* As4Se3S3, freestanding sheet, uniaxial Δa/a_0 = +2%, with a the shortest lattice vector: PBEsol hole effective mass m_h* harmonically averaged over directions 0.570 m0, elastic strain energy 0.451 meV per atom, uniaxial stress (tension positive) 0.172 N/m
* GeSnO3 in Amm2: SevenNet-l3i5 (machine-learned potential) formation energy from the elements -1.21 eV atom⁻¹
* hcp Sn in P63/mmc: LDA (remark: doubtful: it includes the strain energy of another functional's geometry) total energy with respect to the diamond structure 15.88 meV per atom
* NaLiTa2O6 in R3, +3% uniaxial deformation along [1-100]: PBEsol avg. transverse strain ε_T -0.519 %
* Ga3TeSeS, freestanding sheet, in-plane ε_xx = ε_yy = +1.5%: r2SCAN average nearest-neighbor distance 2.444 Å, separation of the outermost nuclei along the surface normal 5.148 Å, minimum distance from Te to its nearest neighbors 2.642 Å, distance from tellurium to the furthest atom in its first coordination sphere 2.685 Å
* WP in I41md: PBEsol second-order elastic constant C13 187.4 GPa, second-order elastic constant C33 348.1 GPa, second-order elastic constant C44 115.0 GPa, Poisson's ratio (Voigt–Reuss–Hill average) 0.296, polycrystalline longitudinal elastic wave velocity v_l 5.845 km/s, S-wave velocity of the polycrystalline material 3.146 km/s
* monoclinic CuF2 in P21/c: SCAN (remark: not the ground state) computed band gap 0.99 eV
* WMo2Si6 in C222: PET-OMAD-S+D3(BJ) (machine-learned potential) mean atomic volume 12.8 Å^3/atom
* 1T-HfS2 in P-3m1: optB88-vdW mean atomic volume 22.1 Å^3/atom
* MgCAg3 in Pm-3m: MACE-MPA-0 (machine-learned potential) formation energy from the elements 0.61 eV atom⁻¹
* VMnZnAl9 in P-6m2: SevenNet-0 (machine-learned potential) bulk elastic modulus 91 GPa
* Li3Ga in Fm-3m, +0.5% uniaxial deformation along [111]: LDA near-Fermi-level density of states (DOS, window half-width ≈ 0.2 eV) 0.409 states/eV per atom, Fermi-surface average of v_F 7.903 10⁵ m/s
* Mg4SiGe in P4/mmm, -3% uniaxial deformation along [100]: PBE (remark: without LO-TO splitting) ω_max(Γ) 326 cm⁻¹
* Hg3CdS2Te2 in P4/mmm: PBE lattice parameter a 4.172 Å, c 11.79 Å, ρ 8.364 g/cm^3, average nearest-neighbor distance 2.866 Å, minimum distance from S to its nearest neighbors 2.756 Å, distance from sulfur to the furthest atom in its first coordination sphere 3.140 Å
* NaLi2H3 in P-3m1, -1% uniaxial deformation along [11-20]: PBE elastic strain energy 0.204 meV per atom, axial stress under uniaxial loading (tensile positive) -0.665 GPa
* WMn2Sn in Fm-3m, +3.6% biaxial strain in the (001) plane: LDA Fermi-surface average of v_F 2.222 10⁵ m/s
* ScAlN2 in P-6m2: RPBE mean atomic volume 12.0 Å^3/atom
* full-Heusler FeCo2Ge: PBEsol (remark: doubtful) near-Fermi-level density of states (DOS, window half-width ≈ 0.2 eV) 0.905 states/eV per atom, spin polarisation in the vicinity of the Fermi level -56.30 %
* Co2NiSn2S2 in C2/m, -2.25% equibiaxial strain in (001): PBE lattice parameter a 9.102 Å, lattice constant b 5.345 Å, c 5.455 Å, ρ 7.207 g/cm^3, average nearest-neighbor distance 2.305 Å, minimum distance from Co to its nearest neighbors 2.167 Å
* TiCoNi2Al2 in Amm2: PBEsol lattice parameter a 2.842 Å, lattice constant b 4.159 Å, c 12.31 Å, ρ 6.348 g/cm^3, average nearest-neighbor distance 2.464 Å
* In3ScAl2N6 in P31m: PBE (remark: doubtful) ε_s 11.9
* LaCu2 in P6/mmm: LDA near-Fermi-level density of states (DOS, window half-width ≈ 0.2 eV) 0.608 states/eV per atom, Fermi-surface average of v_F 5.453 10⁵ m/s
* La2RuGaO6 in I4/m: PBEsol net magnetization 0.10 μ_B/atom
* SnSe2, freestanding sheet: HSE06 VBM depth below vacuum 6.49 eV
* Sr3V2O8 in R-3m: r2SCAN (remark: doubtful) hole effective mass m_h* harmonically averaged over directions 2.211 m0
* β-Sb2Te3 in C2/m, at 1 GPa: PBE+D3(BJ) mean atomic volume 30.0 Å^3/atom; vs experimental value: Sb2Te3 (R-3m) at ambient pressure: volume = 31.24 Å³/atom (diffraction)
* CoPdGeSi in P21: PET-OMat-S (machine-learned potential) bulk elastic modulus 128 GPa
* TiFe3O6 in R3: r2SCAN near-Fermi-level density of states (DOS, window half-width ≈ 0.2 eV) 0.349 states/eV per atom, spin polarisation in the vicinity of the Fermi level -100 %, highest spin moment of any atom 3.824 Bohr magnetons
* InGaPSb in R3m, +2.25% uniaxial deformation along [0001], cell otherwise fixed: PBE+D3(BJ) near-Fermi-level density of states (DOS, window half-width ≈ 0.2 eV) 0.167 states/eV per atom, Fermi-surface average of v_F 3.852 10⁵ m/s
* NiAuSn8 in C222, -2% equibiaxial strain in (001): PBE mean atomic volume 24.6 Å^3/atom
* GeSi11 in P-4m2, +2.4% equibiaxial strain in (001): PET-OMat-S (machine-learned potential) elastic strain energy 11.52 meV per atom, mean biaxial stress (tension positive) 3.567 GPa
* FeTe in Cmme, +2.4% biaxial strain in the (001) plane: r2SCAN+rVV10 highest spin moment of any atom 2.820 Bohr magnetons; vs experimental value: unstrained FeTe (P4/nmm): ordered moment = 2.3 μB (for Fe, approximate)